Calculated properties

intermetallic Ni7Pd5 in C2/m by r²SCAN → ΔE_f 0.06 eV atom⁻¹
Mg13Hg4Al12 in I-43m by r²SCAN → ΔE_f 0.01 eV atom⁻¹
Be3CrO6 (beryllium chromium oxide) in P-421m by r2SCAN+rVV10 → total magnetic moment per atom 0.00 Bohr magnetons per atom
Ba2ZrSe2S2 in I4/mmm by HSE → theoretical minimum vertical gap between the valence and conduction bands 1.20 eV, theoretical SOC-corrected band gap 1.09 eV
AlHf2TaO8 (aluminum hafnium tantalum oxide) in P2 by HSE → theoretical band gap E_g 5.16 eV
Ti2TaN3 in Immm, (150) surface by r²SCAN → surface energy per unit area 1.74 J/m2
Mg16ReSb7N24 in Pm, no spin by r2SCANh → theoretical band gap E_g 0.93 eV
Ba4Pt4CdZn2In in P222 by r²SCAN → G-modulus 13 GPa, modulus of elasticity 35 GPa
Ti2Nb3S4 (titanium niobium sulfide) in C2/m, (10-1) surface, slab: large by RPBE → RPBE adsorption energy of H 0.16 eV
Cu2HgSnTe4 in P21/m, no spin by r2SCAN+rVV10 → volumetric mass density 6.75 g/cc, crystal binding energy relative to isolated atoms 2.92 eV atom⁻¹, density of states at the Fermi energy 0.054 per eV per atom; vs observed: Cu2HgSnTe4 (stannite, I-42m): density 6.76 g/cm³ (300 K, X-ray)
SrCa2O3 (strontium calcium oxide) in Fddd by HSE → theoretical band gap E_g 5.08 eV
orthorhombic CoTe2 by r²SCAN → largest local moment 1.17 μB, saturation magnetization 0.17 T, spin polarization ratio at the Fermi energy (absolute value) 100 %, E(lowest non-FM order) − E(FM) 86.5 meV per magnetic atom
TlScSiS4 in P21 by r²SCAN → G-modulus 17 GPa, modulus of elasticity 43 GPa
ordered In0.5Al0.5P in Pmn21 by r²SCAN → volumetric mass density 3.68 g/cc, ΔE vs. competing phases 21 meV/atom, crystal binding energy relative to isolated atoms 3.73 eV atom⁻¹
Ba2PbTiO6 in Cm by G0W0 with spin-orbit coupling → theoretical band gap E_g 2.50 eV
LuWN3 (lutetium tungsten nitride) in C2/c by r²SCAN → hydrogenic donor ionization energy E_D 129.5 meV, orbit radius of a donor electron in the hydrogenic model 3.9 Å, static dielectric constant for point-charge screening 14.6
CuV2O6 in P-1 by r²SCAN → G-modulus 24 GPa, modulus of elasticity 60 GPa
Hf2MnCo3 in R-3m by r²SCAN → total magnetic moment per atom 0.91 Bohr magnetons per atom
IrSbS in Pca21 by r²SCAN → volumetric mass density 10.25 g/cc, ΔE vs. competing phases -107 meV/atom, crystal binding energy relative to isolated atoms 4.77 eV atom⁻¹; vs observed: IrSbS (tolovkite, P213): density 10.5 g/cm³
Ag2Hg4Ni3F30 in P-3 by r2SCAN+rVV10 → volume per atom 12.6 Å³/atom
Mo3Ru in Pm-3n, slab: large by RPBE → RPBE adsorption energy of N -1.77 eV
ThCu2As2 (thorium copper arsenide) in P-3m1 by r2SCAN+rVV10 → volumetric mass density 8.64 g/cc, ΔE vs. competing phases 29 meV/atom, crystal binding energy relative to isolated atoms 4.88 eV atom⁻¹
Pb12O17 (lead oxide) in P2/m by GGA-PBEsol → total magnetic moment per atom 0.00 Bohr magnetons per atom
HfTiWC3 (hafnium titanium tungsten carbide) in Imm2 by r²SCAN → volumetric mass density 11.34 g/cc, ΔE vs. competing phases 98 meV/atom, crystal binding energy relative to isolated atoms 7.65 eV atom⁻¹, density of states at the Fermi energy 0.29 per eV per atom
cubic BaF2 in Fm-3m by r²SCAN → volume per atom 19.8 Å³/atom; vs observed: volume 19.86 Å³/atom (diffraction)
TiPd5In4 in Cmmm, (010) surface, slab: large by r²SCAN → adsorption energy E_ads of O at the r2SCAN level 1.11 eV, CO adsorption energy (r2SCAN) -0.66 eV, r2SCAN adsorption energy of O relative to that of CO 1.77 eV
BaSr2O3 (barium strontium oxide) in Immm by r²SCAN → total magnetic moment per atom 0.00 Bohr magnetons per atom
TlVSiO5 in P3121 by r2SCAN+rVV10 → theoretical band gap E_g 2.86 eV
Ag2CdO4 (silver cadmium oxide) in I41/amd by r²SCAN → total magnetic moment per atom 0.00 Bohr magnetons per atom
Na3AgGeNb2TeO12 in C2 by r²SCAN → ΔE_f -1.97 eV atom⁻¹
Ca4N2F in R-3m by r²SCAN → volumetric mass density 2.60 g/cc, ΔE vs. competing phases 3 meV/atom, crystal binding energy relative to isolated atoms 4.36 eV atom⁻¹, density of states at the Fermi energy 0.11 per eV per atom
Ti2SnO6 (titanium tin oxide) in P42/mnm, V_O by r2SCAN, against HSE06's band edges → oxygen-vacancy donor ionization energy (E_C − E_D) 0.78 eV, depth of the deepest CTL from the closest band edge 0.78 eV